{"formula": "laitakarite (Bi4Se3)", "xc": "r2SCAN+D3(BJ)", "lattice constant a [Å]": 4.268, "lattice constant c [Å]": 40.78, "density [g/cm³]": 8.306, "mean distance to the nearest neighbour [Å]": 2.946, "shortest distance from Se to its first shell of neighbours [Å]": 2.884, "longest distance from Se to its first shell of neighbours [Å]": 3.084, "experiment": "a = 4.27, c = 39.9 Å (single crystal)"}
{"formula": "monoclinic Cd4Zn2SeS3Te2", "sg": "No. 5", "xc": "HSE06", "lattice constant a [Å]": 5.992, "lattice constant b [Å]": 18.03, "lattice constant c [Å]": 5.992, "density [g/cm³]": 5.186, "mean distance to the nearest neighbour [Å]": 2.533, "β of the conventional cell [°]": 90.22}
{"formula": "BBr3", "sg": "P63/m", "case": "at 1 GPa", "xc": "HSE06+D3", "lattice constant a [Å]": 6.363, "lattice constant c [Å]": 6.754, "density [g/cm³]": 3.514, "mean distance to the nearest neighbour [Å]": 1.890, "shortest distance from B to its first shell of neighbours [Å]": 1.890, "longest distance from B to its first shell of neighbours [Å]": 1.890, "experiment": "BBr3 (P63/m) at ambient pressure: a = 6.43, c = 6.847 Å (diffraction); BBr3 (hexagonal, P63/m) at ambient pressure: density 3.41 g/cm³ (calculated from crystal structure)"}
{"formula": "tetragonal ZnSnP2", "sg": "No. 115", "case": "+2% (001) biaxial strain", "xc": "r2SCAN", "lattice constant a [Å]": 4.082, "lattice constant c [Å]": 5.518, "density [g/cm³]": 4.442, "mean distance to the nearest neighbour [Å]": 2.429, "shortest distance from P to its first shell of neighbours [Å]": 2.391, "longest distance from P to its first shell of neighbours [Å]": 2.541, "experiment": "unstrained ZnSnP2 (chalcopyrite, I-42d): density 4.53 g/cm³ (from lattice constants)"}
{"formula": "triclinic Nb2MoO8", "sg": "No. 1", "case": "+1.6% (001) biaxial strain", "xc": "r2SCAN", "lattice constant a [Å]": 3.916, "lattice constant b [Å]": 4.046, "lattice constant c [Å]": 10.17, "density [g/cm³]": 4.304, "mean distance to the nearest neighbour [Å]": 1.823, "shortest distance from O to its first shell of neighbours [Å]": 1.715}
{"formula": "zincblende GaN", "sg": "No. 216", "xc": "r2SCAN", "lattice constant a [Å]": 4.506, "density [g/cm³]": 6.077, "mean distance to the nearest neighbour [Å]": 1.951, "shortest distance from Ga to its first shell of neighbours [Å]": 1.951, "longest distance from Ga to its first shell of neighbours [Å]": 1.951, "experiment": "a = 4.49 Å (zincblende), density 6.095 g/cm³ (zincblende)"}
{"formula": "monoclinic PbSi3C3Sn", "sg": "No. 6", "case": "+2% (001) biaxial strain", "xc": "r2SCAN", "lattice constant a [Å]": 6.291, "lattice constant b [Å]": 3.287, "lattice constant c [Å]": 6.362, "density [g/cm³]": 5.632, "mean distance to the nearest neighbour [Å]": 2.001, "shortest distance from Sn to its first shell of neighbours [Å]": 2.259}
{"formula": "trigonal TlCdInBr6", "sg": "No. 149", "xc": "HSE06", "lattice constant a [Å]": 7.103, "lattice constant c [Å]": 7.407, "density [g/cm³]": 4.674, "mean distance to the nearest neighbour [Å]": 2.783, "mean distance from Br to its 2 nearest neighbours [Å]": 2.743}